Task: estimate the r2SCAN+rVV10 result for TcO3F (technetium trioxide fluoride) in P21/c.
Answer: volume per atom 13.0 Å^3/atom
When it is measured, the volume is 13.40 Å³/atom (158 K, diffraction).

Q: What does r2SCAN+U+rVV10 give for KVCl3 in Pnma?
A: The max. atomic moment is 2.43 μB, the net magnetization is 0.00 T and the lowest energy among non-FM spin configurations, referenced to FM is -100 meV per magnetic atom.

Q: What does r2SCAN+rVV10 give for HfF (hafnium monofluoride) in R-3m?
A: The theoretical energy gap is 0.00 eV.

Q: What does HSE06 give for ScInF6 in Imma?
A: The theoretical energy gap is 8.06 eV.

Q: What does r2SCAN give for MnZnGa in P4/nmm?
A: The enthalpy of formation is -0.05 eV per atom.

Q: What does r2SCAN+U give for Li3MnF7 in R3m (remark: the magnetic order is undecided)?
A: The net magnetization is 0.00 μ_B/atom.

Q: What does r2SCAN give for Ba5Mn6C2P6 in Cm?
A: The density is 4.63 g/cm3, the formation energy with respect to competing phases is 54 meV per atom, the energy of cohesion is 4.27 eV per atom and the N(EF) is 0.16 per eV per atom.

Task: estimate the r2SCAN result for Na2WTcO6 in P21/c.
Answer: volume per atom 11.2 Å^3/atom